Ti2SrCaO6 (space group Pmm2)
functional: r²SCANh
calculated Eg (direct): 3.641 eV

Sc3InN4 (space group Cmmm), +1% uniaxial strain along [001]
functional: GW (G0W0@PBE)
calculated Eg (direct): 1.682 eV

La2Si2O7 (space group Fd-3m), -2.4% strain along the [001] axis, no transverse cell relaxation
functional: HSE06
calculated Eg (direct): 5.730 eV

LuRbSeTe (space group Pmm2), keeping the CsLuSeTe lattice
functional: HSE06@PBE
calculated Eg (direct): 2.125 eV

Al2GaInN4 (space group P3m1), +1% isotropic strain within the (11-20) plane
functional: GLLB-SC
calculated Eg (direct): 1.777 eV

CdF2 (space group P3_121)
functional: HSE06@PBE
calculated Eg (direct): 4.310 eV
lab value: CdF2 (Fm-3m): smallest direct gap = 8.7 eV

Al2InSc3N6 (space group P3m1), P = 6 GPa
functional: HSEsol
calculated Eg (direct): 2.439 eV

MoWSe3Te (space group P3m1), ε_[1-100] = -1.5%, uniaxial
functional: PBE+D3(BJ)
calculated Eg (direct): 1.048 eV

Na2S (space group P63/mmc), at 8 GPa
functional: PBEsol+D3(BJ)
calculated Eg (direct): 2.516 eV

SnZn4SiO8 (space group I-4), keeping the Zn4GeSiO8 lattice
functional: LAK
calculated Eg (direct): 2.783 eV

MgSiAs2 (space group Pna21)
functional: HSE03
calculated Eg (direct): 2.121 eV
lab value: MgSiAs2 (I-42d): optical gap = 1.83 eV (at an unstated temperature)

Al8AsP3Sb4 (space group R3m), ε_[11-20] = +1%, uniaxial
functional: HSE06@PBE
calculated Eg (direct): 0.963 eV

SrGa2Se4 (space group Cccm), +2.4% biaxial strain in the (010) plane, other dimensions held
functional: HSE06@PBE
calculated Eg (direct): 2.916 eV

BaSrTi2O6 (space group Imm2)
functional: GW (G0W0@PBE)
calculated Eg (direct): 3.585 eV
lab value: BaSrTi2O6 (alloy, Pm-3m): smallest direct gap = 3.96 eV (film, optical transmittance)

Cs2PbO3 (space group Cmcm), +1% biaxial strain in the (001) plane
functional: HSE06@PBE
calculated Eg (direct): 2.909 eV

HfSi2C3 (space group P6_3mc)
functional: HSE03
calculated Eg (direct): 1.537 eV